crystal	symmetry	case	theory	remark	result	measured
NiTl2SbO5	P1	-	DFT (r2SCAN)	-	volume 15.8 A^3/atom	-
V2Cs2HF5	Amm2	-	r2SCAN+U	-	maximum local magnetic moment 2.26 Bohr magnetons; μ0M 0.00 T; ferromagnetic stabilization energy relative to the lowest competing magnetic order -98 meV per magnetic atom	-
Zr5Sc2O13	Cm	-	DFT (PBE)	-	computed electronic band gap 3.79 eV	-
In2CdYb3	P-3m1	-	DFT (r2SCAN)	-	theoretical density 8.94 g cm⁻³; decomposition energy (negative if stable) 4 meV per atom; cohesive energy of the solid 2.55 eV/atom; DOS at EF 0.96 per eV per atom	-
CrSbO3	R-3	-	DFT (r2SCAN)	-	volume 15.4 A^3/atom	-
Zn2Au2Pd	I4/mmm	no spin	DFT (r2SCAN)	-	theoretical density 13.67 g cm⁻³; cohesive energy of the solid 3.12 eV/atom; DOS at EF 0.25 per eV per atom	-
PtYSi2	Immm	-	DFT (PBE)	-	total magnetic moment per atom 0.00 μ_B/atom	-
Ba4NaSb3O12	Im-3m	-	DFT (PBE)	-	volume 14.8 A^3/atom	volume 14.18 Å³/atom (298 K, diffraction)
MoMnN2	P6_3/mmc	-	DFT (r2SCAN)	-	total magnetic moment per atom 0.00 μ_B/atom	-
Cs2BeMn2Te4	P42/mcm	-	r2SCAN+rVV10	-	theoretical density 4.89 g cm⁻³; decomposition energy (negative if stable) 32 meV per atom; cohesive energy of the solid 3.35 eV/atom	-
Ga2PdY	Cmcm	-	DFT (r2SCAN)	-	volume 18.3 A^3/atom	-
RbBrCl4	I4/mcm	-	r2SCAN+rVV10	-	theoretical density 2.70 g cm⁻³; cohesive energy of the solid 2.11 eV/atom	-
MnNa2Cl6	R3	-	r2SCAN+U	-	volume 24.1 A^3/atom	-
CoHf2P	P2_1/m	-	DFT (r2SCAN)	-	total magnetic moment per atom 0.00 μ_B/atom	-
ZnIrLa	P-62m	-	DFT (r2SCAN)	-	bulk modulus B 98 GPa	-
ZnPt2Gd	Fm-3m	-	DFT (PBE)	-	heat of formation -0.78 eV/atom	-
BiNdBa2O6	C2/m	-	r2SCANh	4f levels left out	computed smallest direct gap 3.60 eV	-
ordered Hf0.5Zr0.5O2	Pm	-	DD-r2SCANH with spin-orbit coupling	-	computed electronic band gap 5.95 eV	-
ZnGeTe2	Pnma	-	hybrid DFT (HSE06)	-	computed electronic band gap 1.65 eV	-
Mn2RhSb3	P6322	-	DFT (r2SCAN)	-	heat of formation -0.29 eV/atom	-
magnesium gallium selenide	I-4	-	r2SCAN+rVV10	-	heat of formation -0.93 eV/atom	-
NbVF6	I4/mmm	-	r2SCAN+U	-	theoretical density 3.24 g cm⁻³; decomposition energy (negative if stable) 5 meV per atom	-
Cu5YO8Cl	Immm	-	DFT (r2SCAN)	-	maximum local magnetic moment 0.47 Bohr magnetons; μ0M 0.00 T; Fermi-level spin polarization magnitude 0.0 %; ferromagnetic stabilization energy relative to the lowest competing magnetic order -7 meV per magnetic atom	-
trilithium hexafluoroaluminate	P-31m	-	r2SCAN+U	-	theoretical density 2.86 g cm⁻³	-
Sn4GeTe4Se	R3m	-	r2SCAN+rVV10	-	computed electronic band gap 0.26 eV	-
Mg12Li17	I-43m	-	DFT (PBEsol)	-	volume 20.6 A^3/atom	-
VCrI2Br2	C2/c	-	r2SCAN+U+rVV10	the magnetic order is undecided	maximum local magnetic moment 3.61 Bohr magnetons; μ0M 0.00 T; ferromagnetic stabilization energy relative to the lowest competing magnetic order 0.0 meV per magnetic atom	-
bismuth orthoborate	Pna2_1	-	hybrid DFT (HSE06)	-	computed smallest direct gap 4.90 eV	-
Ni3Si2Te4	R-3m	-	r2SCAN+rVV10	-	total magnetic moment per atom 0.00 μ_B/atom	-
Zr5TaC3	P31m	-	DFT (r2SCAN)	-	theoretical density 7.46 g cm⁻³; cohesive energy of the solid 7.24 eV/atom	-
ordered Mg0.5Zn0.5S	R-3m	-	HSEsol	-	total magnetic moment per atom 0.00 μ_B/atom	-
Co3Re3W2B4	Pm	-	DFT (r2SCAN)	-	theoretical density 15.12 g cm⁻³; decomposition energy (negative if stable) 162 meV per atom; cohesive energy of the solid 6.61 eV/atom; DOS at EF 0.55 per eV per atom	-